DFT results

* rutile GeO2 (P42/mnm), -2% biaxial strain in the (001) plane: GW (G₀W₀@PBE) theoretical band gap 3.36 eV [experiment: unstrained GeO2 (rutile, P42/mnm): band gap = 4.68 eV (10 K, optical absorption)]
* 2H-carborundum (P63mc), starting from the wurtzite structure: GFN1-xTB (tight binding) theoretical band gap 2.68 eV [experiment: band gap = 3.33 eV (2H, indirect)]
* monoclinic Ga4Sb3Bi (Pm): PW91 theoretical band gap 0.00 eV
* rhombohedral Ti5Al2C3 (R-3m), (0001) biaxial strain, ε = +3%: DFT-PBEsol theoretical band gap 0.00 eV
* aluminium antimonide: HSEsol theoretical band gap 1.73 eV [experiment: band gap = 1.6 eV (zincblende, 0 K)]
* Ti2CN (Pmm2): DFT (LDA) theoretical band gap 0.00 eV
* PbGe2SiTe5 (Cm): GLLB-SC theoretical band gap 0.26 eV
* rhombohedral CdZnSe2 (R3m): HSE06+D3(BJ) theoretical band gap 1.60 eV [experiment: CdZnSe2 (alloy, F-43m): band gap = 2.1 eV (experimental value quoted from Adachi's 2009 compilation)]